First-principles data

At the r2SCAN level, Ag replacing In in D022 InPd3 (1/8 substitution) shows a lattice parameter along the a axis of 4.111 Å, a unit cell dimension c of 7.537 Å, a ⟨d⟩ from the doped site to its 12 NNs of 2.827 Å and an atomic volume change ΔΩ/Ω0 of -0.404 %.
According to PBEsol, CoFe2Ge (space group F-43m) has a lattice parameter along the a axis of 5.629 Å. Measurements on it find a = 5.76 Å (polycrystal, 295 K, X-ray diffraction).
At the r2SCAN level, Zn substituting for Bi in rhombohedral BiFeO3 (space group R3c) (1 in 6) shows a lattice parameter along the a axis of 5.483 Å, a unit cell dimension c of 13.75 Å, a ⟨d⟩ from the doped site to its 6 NNs of 2.211 Å and an atomic volume change ΔΩ/Ω0 of -4.204 %.
According to HSE06+D3, zirconium disulphide (space group R-3m) has a lattice parameter along the a axis of 3.662 Å, a unit cell dimension c of 36.40 Å, a mass density of 3.661 g/cm3, a mean distance to the closest neighbouring atom of 2.556 Å and an average interlayer distance d of 6.067 Å. Experiment gives ZrS2 (hexagonal, P-3m1) a density of 3.87 g/cm³.
According to rVV10, Ge replacing Bi in BiTeSe4 (space group P-1) (1/6 substitution) has a lattice parameter along the a axis of 4.026 Å, a b of 6.471 Å, a unit cell dimension c of 6.973 Å, a ⟨d⟩ from the doped site to its 6 NNs of 2.673 Å and an atomic volume change ΔΩ/Ω0 of -1.669 %.
At the r2SCAN level, Bi replacing Si (next to 5 Si, 4 Ta and 1 W) in WTaSi4 (space group C2/m) (1/24 substitution) shows a lattice parameter along the a axis of 12.68 Å, a b of 3.272 Å, a unit cell dimension c of 8.662 Å, a ⟨d⟩ from the doped site to its 10 NNs of 2.769 Å and an atomic volume change ΔΩ/Ω0 of 2.605 %.
According to r2SCAN, Tl replacing Al (13-fold site) in Al3FeMn2 (space group P4/mmm) (1/12 substitution) has a lattice parameter along the a axis of 2.883 Å, a unit cell dimension c of 9.774 Å, a ⟨d⟩ from the doped site to its 13 NNs of 2.760 Å and an atomic volume change ΔΩ/Ω0 of 4.310 %.
At the r2SCAN level, Co4Rh3 (space group R3m) shows a lattice parameter along the a axis of 2.615 Å and a unit cell dimension c of 43.98 Å.
At the r2SCAN level, Ge replacing P (site 1 of 3) in Al2Ga6N5P3 (space group Pm) (1/6 substitution) shows a lattice parameter along the a axis of 5.984 Å, a b of 3.356 Å, a unit cell dimension c of 11.30 Å, a ⟨d⟩ from the doped site to its 4 NNs of 2.328 Å and an atomic volume change ΔΩ/Ω0 of 0.473 %.
According to PBEsol, a (110) film of Ag3CuAl2 (about 9 Å thick (on the ordered crystal's own axes)) has a lattice parameter along the a axis of 4.244 Å, a b of 10.14 Å, a mean distance to the closest neighbouring atom of 2.614 Å and a thickness t measured between outermost atomic centres of 6.646 Å.
At the r2SCAN level, Cl substituting for O (site 1 of 2) in Mg2FeTaO6 (space group R3) (16.7% Cl) (remark: not the ground state) shows a lattice parameter along the a axis of 5.406 Å, a unit cell dimension c of 15.28 Å, a ⟨d⟩ from the doped site to its 4 NNs of 2.630 Å and an atomic volume change ΔΩ/Ω0 of 19.08 %.
According to r2SCAN+D3(BJ), Cd substituting for Bi in tetradymite-type Bi2Te2Se (space group R-3m) (1 in 14) has a lattice parameter along the a axis of 4.280 Å, a unit cell dimension c of 30.78 Å, a ⟨d⟩ from the doped site to its 6 NNs of 2.976 Å and an atomic volume change ΔΩ/Ω0 of -1.720 %.
At the r2SCAN level, Ca replacing Mg in MnSc2MgO6 (space group R-3) (1/4 substitution) shows a lattice parameter along the a axis of 5.328 Å, a unit cell dimension c of 13.28 Å, a ⟨d⟩ from the doped site to its 6 NNs of 2.224 Å and an atomic volume change ΔΩ/Ω0 of 3.388 %.
At the r2SCAN level, SnPd5P (space group P4/mmm) shows a lattice parameter along the a axis of 3.959 Å and a unit cell dimension c of 6.964 Å.
According to r2SCAN, Mo replacing Nb in ZnNbSc2 (space group P4/mmm) (1/8 substitution) has a lattice parameter along the a axis of 3.125 Å, a unit cell dimension c of 7.940 Å, a ⟨d⟩ from the doped site to its 12 NNs of 3.079 Å and an atomic volume change ΔΩ/Ω0 of -0.653 %.
At the r2SCAN+D3(BJ) level, Te replacing Se (next to 1 In) in InYSe3 (space group P3m1) (1/27 substitution) shows a lattice parameter along the a axis of 4.153 Å, a unit cell dimension c of 9.697 Å, a mean separation between the doped site and its nearest neighbour (NN) of 2.699 Å and an atomic volume change ΔΩ/Ω0 of 0.726 %.